First-principles data

Formula  Symmetry  System  Functional  Result  experiment
MgCd3Hg2Te6  P3m1  +2.4% uniaxial strain along [1-100]  DFT-r2SCAN  lowest Γ-point phonon frequency excluding acoustic modes (imaginary reported as negative) 16.15 cm-1  -
RbKS5  Cm  -  DFT-r2SCAN  lowest Γ-point phonon frequency excluding acoustic modes (imaginary reported as negative) 35.25 cm-1; ε_∞ (isotropic average) 3.289; directionally averaged long-wavelength refractive index 1.814  -
LiMgPtAs  F-43m  on the lattice of LiMgPtSb  DFT-HSE06  lowest Γ-point phonon frequency excluding acoustic modes (imaginary reported as negative) -76.12 cm-1  -
tetragonal SrC2  -  +2.4% biaxial strain in the (110) plane  DFT-PBEsol  lowest Γ-point phonon frequency excluding acoustic modes (imaginary reported as negative) 167.4 cm-1  -
Pd2InF8  C2/m  -  DFT-r2SCAN  lowest Γ-point phonon frequency excluding acoustic modes (imaginary reported as negative) 67.87 cm-1  -
BaSrPH  P63mc  -  DFT-PBEsol  lowest Γ-point phonon frequency excluding acoustic modes (imaginary reported as negative) 54.77 cm-1; ε_∞ (isotropic average) 6.508; directionally averaged long-wavelength refractive index 2.551; birefringence (n_e − n_o) 0.024  -
LiSnAs  R-3m  -1% biaxial strain in the (10-10) plane  DFT-PBEsol  lowest Γ-point phonon frequency excluding acoustic modes (imaginary reported as negative) 63.29 cm-1  -
TbRu2B2  I4/mmm  -  SevenNet-l3i5 (machine-learned potential)  lowest Γ-point phonon frequency excluding acoustic modes (imaginary reported as negative) 82.02 cm-1  -
ordered Sc0.375In0.375Al0.25N  P2/m  -3% uniaxial strain along [010], other dimensions held  DFT-PBEsol  lowest Γ-point phonon frequency excluding acoustic modes (imaginary reported as negative) 128.0 cm-1; ε_∞ (isotropic average) 8.339; directionally averaged long-wavelength refractive index 2.888  -
SrRu2Si2  I4/mmm  -  HSE03  lowest Γ-point phonon frequency excluding acoustic modes (imaginary reported as negative) 123.1 cm-1  -
H5NCl2  Imm2  -  HSE06+D3  lowest Γ-point phonon frequency excluding acoustic modes (imaginary reported as negative) 92.41 cm-1  -
ordered LiIn0.5Al0.5Se0.5S1.5  P1  -  DFT-PBEsol  lowest Γ-point phonon frequency excluding acoustic modes (imaginary reported as negative) 82.70 cm-1  -
ordered Cs0.5Na0.5InBr2  P2/m  -  DFT-r2SCAN  lowest Γ-point phonon frequency excluding acoustic modes (imaginary reported as negative) -34.97 cm-1; ε_∞ (isotropic average) 3.601; directionally averaged long-wavelength refractive index 1.898  -
Li5HF4  R-3m  +2% biaxial strain in the (0001) plane  DFT-r2SCAN  lowest Γ-point phonon frequency excluding acoustic modes (imaginary reported as negative) 110.7 cm-1; ε_∞ (isotropic average) 2.224; directionally averaged long-wavelength refractive index 1.491; birefringence (n_e − n_o) -0.043  -
Mg3Pt2Cu  Cmmm  -  DFT-PBEsol  lowest Γ-point phonon frequency excluding acoustic modes (imaginary reported as negative) 83.13 cm-1  -
GaAlAsSb  Pmc21  +1% biaxial strain in the (100) plane, other dimensions held  DFT-PBEsol  lowest Γ-point phonon frequency excluding acoustic modes (imaginary reported as negative) 48.37 cm-1  -
ordered Ba0.5Ca0.5AgTeF  P4mm  on the lattice of BaSrAg2Te2F2  DFT-r2SCAN  lowest Γ-point phonon frequency excluding acoustic modes (imaginary reported as negative) 38.94 cm-1; ε_∞ (isotropic average) 5.898; directionally averaged long-wavelength refractive index 2.429  -
ordered Ta0.5Nb0.5  Fd-3m  -  BEEF-vdW  lowest Γ-point phonon frequency excluding acoustic modes (imaginary reported as negative) 140.3 cm-1  -
SnSi5C6  P3m1  -  PET-OMat-S (machine-learned potential)  lowest Γ-point phonon frequency excluding acoustic modes (imaginary reported as negative) 95.88 cm-1; average lattice thermal conductivity at 300 K 122.3 W/(m K); lattice thermal conductivity perpendicular to the c axis at 300 K 158.6 W/(m K); phonon thermal conductivity along the c-axis at 300 K 49.52 W/(m K); average lattice thermal conductivity of the isotopically pure crystal at 300 K 148.1 W/(m K)  -
scheelite-type ScVO4  I41/a  -1.5% biaxial strain in the (001) plane  DFT-PBEsol  lowest Γ-point phonon frequency excluding acoustic modes (imaginary reported as negative) 168.6 cm-1; ε_∞ (isotropic average) 6.125; directionally averaged long-wavelength refractive index 2.475; birefringence (n_e − n_o) -0.173  -
chalcopyrite ZnSnP2  I-42d  +0.8% biaxial strain in the (100) plane  DFT-r2SCAN  lowest Γ-point phonon frequency excluding acoustic modes (imaginary reported as negative) 86.63 cm-1; average lattice thermal conductivity at 300 K 35.22 W/(m K); lattice thermal conductivity perpendicular to the c axis at 300 K 34.77 W/(m K); phonon thermal conductivity along the c-axis at 300 K 36.11 W/(m K); average lattice thermal conductivity of the isotopically pure crystal at 300 K 40.16 W/(m K)  unstrained ZnSnP2 (I-42d): thermal conductivity 4.2 W/(m K) (polycrystal, 300 K, flash thermal diffusivity)
GeInSbSe  P3m1  -  SevenNet-l3i5+D3(BJ) (machine-learned potential)  lowest Γ-point phonon frequency excluding acoustic modes (imaginary reported as negative) 20.92 cm-1  -
Ag2Zn  I4/mmm  -1.2% biaxial strain in the (100) plane  HSE12s  lowest Γ-point phonon frequency excluding acoustic modes (imaginary reported as negative) 89.25 cm-1  -
ZnS  R3m  +4.5% biaxial strain in the (0001) plane, other dimensions held  DFT-HSE06  lowest Γ-point phonon frequency excluding acoustic modes (imaginary reported as negative) 59.42 cm-1  -
MgCdHg2S4  P3m1  -  PET-OMAD-S+D3(BJ) (machine-learned potential)  lowest Γ-point phonon frequency excluding acoustic modes (imaginary reported as negative) 14.88 cm-1; average lattice thermal conductivity at 300 K 1.472 W/(m K); lattice thermal conductivity perpendicular to the c axis at 300 K 1.973 W/(m K); phonon thermal conductivity along the c-axis at 300 K 0.471 W/(m K); average lattice thermal conductivity of the isotopically pure crystal at 300 K 1.492 W/(m K)  -
Ba2Cd2As2O  I4/mmm  -  DFT-HSE06  lowest Γ-point phonon frequency excluding acoustic modes (imaginary reported as negative) 29.12 cm-1  -
CsPSSe2  Immm  -  PET-OMAD-S (machine-learned potential)  lowest Γ-point phonon frequency excluding acoustic modes (imaginary reported as negative) 11.46 cm-1  -
CsN3  R-3m  -  DFT-r2SCAN  lowest Γ-point phonon frequency excluding acoustic modes (imaginary reported as negative) 101.0 cm-1  -
In2S3  C2/m  +2% biaxial strain in the (001) plane  DFT-PBEsol  lowest Γ-point phonon frequency excluding acoustic modes (imaginary reported as negative) 33.56 cm-1  -
CaRuPdIn  F-43m  -  DFT-r2SCAN  lowest Γ-point phonon frequency excluding acoustic modes (imaginary reported as negative) 121.8 cm-1  -
NaCdAsO4  I-4  -  r2SCAN+D4  lowest Γ-point phonon frequency excluding acoustic modes (imaginary reported as negative) 95.75 cm-1; ε_∞ (isotropic average) 2.761; directionally averaged long-wavelength refractive index 1.662; birefringence (n_e − n_o) 0.074  -
Ir2PdZn4  I4/mmm  -  DFT-HSE06  lowest Γ-point phonon frequency excluding acoustic modes (imaginary reported as negative) 54.57 cm-1  -